Computed values

Within DFT (r2SCAN), BaSr2Hg4 (Immm, orthorhombic) (ε_biax = -3% in the (001) plane) is found to have a density of states within about 0.2 eV of the Fermi energy of 0.724 states/eV per atom, an energy difference ΔE with respect to the unstrained lattice of 7.754 meV atom⁻¹ and a half-trace of the in-plane stress tensor (compression negative) of -1.236 GPa.
Within DFT (r2SCAN), Sb2S3 (R-3c, rhombohedral) (P = 1 GPa) is found to have a directionally averaged hole effective mass (harmonic mean) of 0.671 m0 and a median optical transition energy E_med of 3.609 eV.
Within MACE-MPA-0 (machine-learned potential), Mn2Pd4InAs (R-3m, rhombohedral) is found to have a formation energy of -0.33 eV/atom.
MnAu4In3 (I4/mmm) was studied in MACE-MPA-0 (machine-learned potential), where its elastic tensor component C44 equals 5.92 GPa, its Poisson's ratio (Hill) equals 0.455, its polycrystalline longitudinal sound velocity equals 2.690 km/s, its vt (polycrystal) equals 0.775 km/s and its elastic Debye temperature θD equals 97.38 K.
3R-CuGaO2 (applied [1-100]–[0001] shear of +1.12%) was studied in PBEsol+D3 (remark: doubtful), where its directionally averaged hole effective mass (harmonic mean) equals 0.983 m0.
Within HISS, InNbO4 (P2/c, monoclinic) is found to have a computed bandgap energy of 5.71 eV.
As measured, Ca2CoOsO6 (P21/c) has a saturation moment per atom of 0.177 μB (powder, 5 K, SQUID hysteresis loop to 5 T). Ca2CoOsO6 (I4/m) was studied in DFT (r2SCAN), where its total magnetic moment per atom equals 0.48 μB per atom.
Ti5Si (Cmmm, orthorhombic) (P = 5 GPa) was studied in N12 (remark: doubtful: it relaxed to a cell whose proportions differ from the given one's by over 8%), where its computed bandgap energy equals 0.00 eV.